First-principles data

formula & space group & theory & remark & calculated minimum direct band gap [eV] & lab value \\
\hline
trigonal selenium & - & r2SCAN+D4 & doubtful: it relaxed to a cell whose proportions differ from the given one's by over 8% & 1.312 & smallest direct gap = 1.95 eV (at an unstated temperature) \\
Ga5AlP6 & Pm & DFT-LDA & - & 1.596 & - \\